DFT results

With r²SCAN, we obtain for In<sub>2</sub>N [P6<sub>3</sub>mc] a density of 7.792 g/cm³, a mean distance to the nearest neighbour of 2.382 Å, a lattice constant a of 3.402 Å, a lattice constant c of 10.36 Å and a mean distance from the In site to its 3 nearest neighbours of 2.387 Å.
As measured, C5H5NO3S (P21/c) at ambient pressure has a volume of 10.26 Å³/atom (298 K, diffraction). Calculations on C<sub>5</sub>H<sub>5</sub>NO<sub>3</sub>S [P2<sub>1</sub>/c] (at 1.5 gigapascals) with rVV10 yield a volume of 9 Å³ per atom.
With LDA, we obtain for Zn<sub>3</sub>NbAu<sub>4</sub> [P4/mmm] a density of states within about 0.2 eV of the Fermi level of 0.392 states/eV per atom.
Calculations on Cr<sub>3</sub>Re<sub>4</sub> [I4/mmm] (+0.75% [100]/[001] shear strain) with r²SCAN yield a density of states within about 0.2 eV of the Fermi level of 0.964 states/eV per atom, an energy relative to the unstrained cell of 0.336 meV/atom and a shear stress of 1.101 GPa.
Calculations on MgZn4Se2Te3 [R3m] (+2% uniaxial strain along [11-20]) with vdW-DF-C09 yield a calculated band gap of 0.7 eV.
Calculations on Y<sub>6</sub>NiGe<sub>2</sub> [P-62m] with vdW-DF3-opt1 yield a density of states within about 0.2 eV of the Fermi level of 1.417 states/eV per atom.
Calculations on UCo<sub>2</sub>In [Fm-3m] with PBEsol yield a mean Fermi velocity of 2.114 10⁵ m/s and a spin polarisation near the Fermi level of 29.92 %.
Calculations on Ir<sub>8</sub>Ni [I4/mmm] (under biaxial strain of -1% in the (110) plane) with r²SCAN yield a lattice constant a of 8.102 Å, a lattice constant c of 3.787 Å, a density of 21.34 g/cm³, a mean distance to the nearest neighbour of 2.674 Å, a shortest distance from Ir to its first shell of neighbours of 2.672 Å and a longest distance from Ir to its first shell of neighbours of 2.708 Å.
With PBEsol, we obtain for Ni<sub>2</sub>Co<sub>4</sub>Pd [R3m] a spin polarisation near the Fermi level of -72.37 % and a largest spin moment on one atom of 1.757 μB.
Calculations on Cu<sub>2</sub>CaGeTe<sub>4</sub> [I-42m] with r2SCANh yield a calculated band gap of 1.3 eV.
With r²SCAN, we obtain for In<sub>5</sub>AlP<sub>5</sub>Sb [P3m1] (uniaxial [1-100] strain of -1%) a lattice constant a of 4.166 Å, a lattice constant c of 20.72 Å, a density of 4.646 g/cm³, a mean distance to the nearest neighbour of 2.527 Å, a shortest distance from P to its first shell of neighbours of 2.357 Å and a longest distance from P to its first shell of neighbours of 2.573 Å.
With PBEsol, we obtain for PtCo2CuRuAl5 [Cm] (-3% uniaxial strain along [010]) a volume of 14 Å³ per atom.